PBEsol gives orthorhombic tungsten semicarbide (-0.8% uniaxial deformation along [001]) a N(E) within ~0.4 eV of EF of 0.473 states/eV per atom, an E_strained − E_unstrained of 1.074 meV per atom and a tension-positive uniaxial stress of -3.320 GPa.
PBE+D3(BJ) predicts that trigonal NbSSe7W3 in P3m1 has a N(E) within ~0.4 eV of EF of 0.217 states/eV per atom.
LDA gives monoclinic ordered Si0.5Sn0.5 in Cm (remark: doubtful) a N(E) within ~0.4 eV of EF of 0.437 states/eV per atom.
r2SCAN gives orthorhombic Hf2Si8TaZr in C222 a N(E) within ~0.4 eV of EF of 0.243 states/eV per atom.
PBE predicts that monoclinic Al3CuIn2O8 in Cm (remark: doubtful) has a N(E) within ~0.4 eV of EF of 0.112 states/eV per atom and a spin polarisation of the electronic states near the Fermi level of -22.43 %.
PBEsol predicts that orthorhombic CoGeNiSi in Pmm2 (-0.75% uniaxial deformation along [100]) has a N(E) within ~0.4 eV of EF of 0.437 states/eV per atom, a spin polarisation of the electronic states near the Fermi level of -24.22 %, a highest spin moment of any atom of 0.496 μ_B, an E_strained − E_unstrained of 0.183 meV per atom and a tension-positive uniaxial stress of -0.583 GPa.
r2SCAN predicts that monoclinic Mo2Se8SnTi in C2/m (at the lattice parameters of TiMo2SnS8) has a N(E) within ~0.4 eV of EF of 0.463 states/eV per atom.
PBE gives monoclinic Mo5N6W in C2/m (+1.12% [100]/[001] shear strain) a N(E) within ~0.4 eV of EF of 0.484 states/eV per atom, an E_strained − E_unstrained of 1.044 meV per atom and a shear stress component of 2.968 GPa.
PBEsol predicts that orthorhombic ordered W0.75Mo0.25Si2 in Immm has a N(E) within ~0.4 eV of EF of 0.123 states/eV per atom.
r2SCAN predicts that monoclinic As2Ge2P2PbSn in Cm has a N(E) within ~0.4 eV of EF of 0.286 states/eV per atom.
PBEsol gives CsMnP in P4/nmm (spins alternating (001) planes) a N(E) within ~0.4 eV of EF of 0.840 states/eV per atom, a highest spin moment of any atom of 1.546 μ_B and a total energy relative to the ferromagnetically initialized calculation of 4.33 meV per Mn atom. In the lab, CsMnP (P4/nmm) shows an ordered moment of 3.55 μB (powder, for Mn, 5 K, neutron diffraction).
LDA gives orthorhombic Co8Fe2MnPt in Pmm2 a N(E) within ~0.4 eV of EF of 1.598 states/eV per atom, a spin polarisation of the electronic states near the Fermi level of 11.07 % and a highest spin moment of any atom of 2.375 μ_B.
vdW-DF2 gives tetragonal Ge2O3Zn in P4/nmm a N(E) within ~0.4 eV of EF of 0.104 states/eV per atom.
PBEsol gives tetragonal B2Fe5Ge in I4/mcm (at the lattice parameters of Fe5B2Si) a N(E) within ~0.4 eV of EF of 0.912 states/eV per atom, a spin polarisation of the electronic states near the Fermi level of -41.68 % and a highest spin moment of any atom of 2.046 μ_B.
PBEsol predicts that orthorhombic ordered RbAg4Te1.5Se1.5 in Pmm2 (at the lattice parameters of Cs2Ag8Te3Se3) has a N(E) within ~0.4 eV of EF of 0.366 states/eV per atom.
PBE+D3(BJ)-ATM gives Mg14VGa in Amm2 a N(E) within ~0.4 eV of EF of 0.496 states/eV per atom, a spin polarisation of the electronic states near the Fermi level of 8.53 % and a highest spin moment of any atom of 2.542 μ_B.
LDA predicts that cubic palladium diselenide in Pa-3 has a N(E) within ~0.4 eV of EF of 0.561 states/eV per atom.
PBEsol predicts that cubic iron(II) chromite in Fd-3m (+2% uniaxial deformation along [110], cell otherwise fixed) (remark: doubtful) has a N(E) within ~0.4 eV of EF of 0.451 states/eV per atom and a spin polarisation of the electronic states near the Fermi level of 88.83 %.
r2SCAN gives hexagonal Lu2Ni12P7 in P-6 (+3% isotropic strain within the (0001) plane) a N(E) within ~0.4 eV of EF of 0.528 states/eV per atom.
SCAN predicts that orthorhombic Al8Co3Ru5 in Pmmm (+3.38% [010]/[001] shear strain) has a N(E) within ~0.4 eV of EF of 0.499 states/eV per atom, an E_strained − E_unstrained of 5.959 meV per atom and a shear stress component of 4.643 GPa.
r2SCAN predicts that rhombohedral Co7Mo3Nb2W in R3m (-0.75% isotropic strain within the (11-20) plane) has a N(E) within ~0.4 eV of EF of 1.011 states/eV per atom, a spin polarisation of the electronic states near the Fermi level of -23.19 % and a highest spin moment of any atom of 1.909 μ_B.
rev-vdW-DF2 predicts that monoclinic ordered W0.25Mo0.75Se0.25Te1.75 in Pm (+1.6% isotropic strain within the (001) plane) has a N(E) within ~0.4 eV of EF of 0.374 states/eV per atom and a mean biaxial stress (tension positive) of 2.237 GPa.
r2SCAN gives orthorhombic NbO4Zr in Pmn21 a N(E) within ~0.4 eV of EF of 0.379 states/eV per atom.
PBEsol gives monoclinic CNbSiSn in Cm a N(E) within ~0.4 eV of EF of 0.456 states/eV per atom.